trigonal Ta2Mo2S7Te [P3m1] ([1-100] axis strained uniaxially by +1%) was studied in SCAN+rVV10, where its density of states within about 0.4 eV of the Fermi energy equals 0.353 states/eV per atom.

Mo2Re2S7Se [P3m1] (at 1 GPa) was studied in LDA, where its density of states within about 0.4 eV of the Fermi energy equals 0.489 states/eV per atom.

Within revTPSS, tetragonal Nb2ZrGeO8 [I-42m] is found to have a density of states within about 0.4 eV of the Fermi energy of 0.484 states/eV per atom.

Within r2SCAN, Co10CuPd [P-6m2] is found to have a density of states within about 0.4 eV of the Fermi energy of 0.762 states/eV per atom, a spin polarization near the Fermi level of -65.07 % and a maximum atom-resolved spin moment of 1.973 μ_B.

Within LDA, tetragonal Mo [I4/mmm] is found to have a density of states within about 0.4 eV of the Fermi energy of 0.954 states/eV per atom.

tetragonal FePt6Ag [I4/mmm] was studied in PBEsol, where its density of states within about 0.4 eV of the Fermi energy equals 1.017 states/eV per atom and its maximum atom-resolved spin moment equals 3.172 μ_B.

Within SOGGA, MgTi2O4 [Fd-3m] is found to have a density of states within about 0.4 eV of the Fermi energy of 0.565 states/eV per atom.

Cd2SnHg3Te6 [Cm] (at 4 GPa) was studied in r2SCAN, where its density of states within about 0.4 eV of the Fermi energy equals 0.287 states/eV per atom.

Co3Cu2AgSb6 [R-3] was studied in r2SCAN, where its density of states within about 0.4 eV of the Fermi energy equals 0.591 states/eV per atom.

GeSi4C2 [R3m] (+1% biaxial strain in the (0001) plane) was studied in PBEsol, where its density of states within about 0.4 eV of the Fermi energy equals 0.198 states/eV per atom, its total energy per atom referenced to zero strain equals 0.888 meV per atom and its mean in-plane normal stress in the tension-positive convention equals 1.306 GPa.

monoclinic TiCoB2 [P21/c] was studied in vdW-DF, where its density of states within about 0.4 eV of the Fermi energy equals 0.587 states/eV per atom.

tetragonal Hf2Fe2Ir2InGa [P-4m2] (at the lattice parameters of Hf2Fe2Ir2AlGa) was studied in r2SCAN, where its density of states within about 0.4 eV of the Fermi energy equals 0.281 states/eV per atom.

Experiment gives Co (cubic close-packed (fcc), nanocrystalline, Fm-3m) an ordered moment of 1.8 μB (film, 21.6 nm, for Co, 300 K, SQUID magnetometry). β-Co (two-up, two-down spin sequence) was studied in PBEsol, where its density of states within about 0.4 eV of the Fermi energy equals 2.370 states/eV per atom and its maximum atom-resolved spin moment equals 0.000 μ_B.

Within TM, Ge3Sn4 [R3c] is found to have a density of states within about 0.4 eV of the Fermi energy of 0.437 states/eV per atom.

orthorhombic La2Pt8P [Amm2] was studied in r2SCAN, where its density of states within about 0.4 eV of the Fermi energy equals 0.429 states/eV per atom.

orthorhombic In7Zn5 [Pmm2] was studied in r2SCAN (remark: doubtful), where its density of states within about 0.4 eV of the Fermi energy equals 0.388 states/eV per atom.